Calculated properties

Zn2GeSiN4 (space group Pc); MACE-MPA-0 (machine-learned potential); formation energy from the elements: -0.55 eV/atom
monoclinic Al$_3$Ga$_2$P$_2$As$_3$ (space group #8); revPBE; formation energy from the elements: -0.48 eV/atom
orthorhombic HfRb$_2$I$_3$Cl$_3$ (space group #42); PBE; formation energy from the elements: -1.67 eV/atom
Pt4AlTlP3I3 (space group P3m1); r2SCAN (remark: doubtful: it includes the strain energy of another functional's geometry); formation energy from the elements: -0.27 eV/atom
monoclinic Ga$_2$InAlSb$_4$ (space group #8); MACE-MPA-0 (machine-learned potential); formation energy from the elements: -0.15 eV/atom
NbSnS4 (space group P2/m), sheet, 1 layer; MACE-MPA-0 (machine-learned potential) (remark: doubtful: it includes the strain energy of another functional's geometry); formation energy from the elements: -0.61 eV/atom
rhombohedral GaAlScInO$_6$ (space group #146); PBE; formation energy from the elements: -2.44 eV/atom
MnP-type CrP; r2SCAN; formation energy from the elements: -0.43 eV/atom; vs measured: formation enthalpy = -124 kJ/mol (give or take 0.044, at 298 K, by chemical transport)
CdSnSb2 (space group P3m1); PET-OMat-S (machine-learned potential); formation energy from the elements: 0.01 eV/atom
orthorhombic Zr$_3$CN$_2$ (space group #71); PET-MAD-S 1.6 (machine-learned potential); formation energy from the elements: -1.73 eV/atom
W2Pt4NiSi5 (space group Pm); LAK (remark: doubtful: it includes the strain energy of another functional's geometry); formation energy from the elements: -0.33 eV/atom
As$_2$S$_3$, 2D sheet; r2SCAN (remark: doubtful: it includes the strain energy of another functional's geometry); formation energy from the elements: -0.15 eV/atom